monoclinic C6H8N2O4S (P2_1/m, no. 11) by HSE06+D3 -> calculated band gap Eg 4.7 eV
tetragonal Zr3RuZn2 (I4/mmm, no. 139), I4/mmm site ordering, fraction of unlike pairs = 56% by r2SCAN meta-GGA -> ΔEf -0.4 eV per atom
monoclinic MnPt3Se8 (C2/m, no. 12) by OFR2 -> density of states N(E) averaged over approximately EF ± 0.4 eV 0.265 states/eV per atom, spin polarisation near the Fermi level 12.01 %, maximum local spin moment 3.258 Bohr magnetons
LiLuNiPb (F-43m) by DFT (PBEsol) -> V/N 17 A^3/atom
MnCo2Al3 (P4/mmm) by PBEsol+SOC -> calculated band gap Eg 0.0 eV
hexagonal ZnTe (zinc telluride) (P6_422, no. 181), pressure: 8 GPa by HSE06 hybrid DFT -> calculated lowest direct band-gap energy E_dir 2.006 eV, hole eff. mass (directional harmonic avg.) 0.317 m0; vs lab value: ZnTe (phase not stated) at ambient pressure: hole mass = 0.6 m_e (weighted average); ZnTe (sphalerite, F-43m) at ambient pressure: band gap = 2.2 eV
trigonal AgAuNiSb (P3m1, no. 156) by DFT (PBEsol) (remark: doubtful: the cell is unstable against strain in DFT) -> elastic stiffness coefficient c11 108.1 GPa, elastic stiffness coefficient c12 100.4 GPa, elastic stiffness coefficient c13 101.1 GPa, elastic stiffness coefficient c33 136.6 GPa, elastic stiffness coefficient c44 -111.0 GPa
tetragonal LaPtGe2Si (I4mm, no. 107) by HSE06 hybrid DFT -> density of states N(E) averaged over approximately EF ± 0.2 eV 0.213 states/eV per atom
NaLaIn2Cl6 (R3) by MACE-MPA-0 (machine-learned potential) (remark: without LO-TO splitting) -> top zone-centre optical mode 239 cm-1
orthorhombic ZrTi2Pd5 (Imm2, no. 44) by r2SCAN meta-GGA -> V/N 16 A^3/atom
tetragonal BaSr3Pd (I4mm, no. 107) by r2SCAN meta-GGA -> elastic stiffness coefficient c33 20.35 GPa, elastic stiffness coefficient c44 9.03 GPa, Poisson's ratio νH in the Hill approximation 0.229, isotropic aggregate VP 2.799 km/s, polycrystalline transverse sound velocity 1.659 km/s, Debye temperature from elastic wave velocities 150.6 K
delafossite AgInO2 (R-3m), +1.2% shear strain between [11-20] and [0001] by r2SCAN meta-GGA -> calculated band gap Eg 0.7 eV; vs lab value: unstrained AgInO2 (R-3m): band gap = 2.0 eV
monoclinic CuNCO (P2_1/m, no. 11), +1.5% biaxial strain in (001), no Poisson relaxation by rev-vdW-DF2 (remark: doubtful: it relaxed to a cell whose proportions differ from the given one's by over 8%) -> CBM effective mass 1.27 m0
SnO2 (I-42d) by Hartree-Fock -> G_VRH 11.79 GPa, aggregate Young's modulus Y (VRH) 28.50 GPa, elastic stiffness coefficient c11 43.11 GPa, elastic stiffness coefficient c12 -8.61 GPa, elastic stiffness coefficient c13 11.72 GPa; vs lab value: SnO2 (P42/mnm): shear modulus = 98 GPa (polycrystal, 293 K), Young's modulus = 236 GPa (298 K)
MnPd (P4/mmm) by DFT (PBEsol) (remark: not the ground state) -> V/N 14 A^3/atom; vs lab value: volume = 14.84 Å³/atom (diffraction)
MgCdZn4P4 (C2/m) by DFT (PBEsol) -> V/N 17 A^3/atom
trigonal W3VS2Se4Te2 (P3m1, no. 156) by DFT-LDA (remark: doubtful: the smearing may have much effect on the result) -> density of states N(E) averaged over approximately EF ± 0.4 eV 0.308 states/eV per atom, maximum local spin moment 0.018 Bohr magnetons
Ag2GeTe3 (Cmc21), -4.5% biaxial strain in the (100) plane by CHGNet 0.3.0 (machine-learned potential) (remark: doubtful: it relaxed to a cell whose proportions differ from the given one's by over 8%) -> V/N 31 A^3/atom
WRu3CoSi5 (P4mm), +1.2% biaxial strain in the (001) plane by r2SCAN+rVV10 -> density of states N(E) averaged over approximately EF ± 0.2 eV 0.450 states/eV per atom, energy relative to the unstrained structure 4.723 meV atom⁻¹, half-trace of the in-plane stress tensor (compression negative) 5.364 GPa
tetragonal VCu8 (I4/mmm, no. 139) by PBEsol+SOC -> net spin moment 0.3 μB/atom
hexagonal ZrCo6P4 (P-6m2, no. 187) by SevenNet-0 (machine-learned potential) (remark: without LO-TO splitting) -> top zone-centre optical mode 347 cm-1
cubic TiTaFeRh (F-43m, no. 216) by r2SCAN meta-GGA -> net spin moment 0.4 μB/atom
cubic W6IrRh (Pm-3, no. 200) by MACE-MPA-0 (machine-learned potential) -> isotropic aggregate VP 5.063 km/s, polycrystalline transverse sound velocity 2.354 km/s, Debye temperature from elastic wave velocities 318.0 K
γ-MoC (P-6m2) by MS2 -> ΔEf -0.1 eV per atom; vs lab value: formation enthalpy = -8.4 kJ/mol (simple hexagonal, 298 K)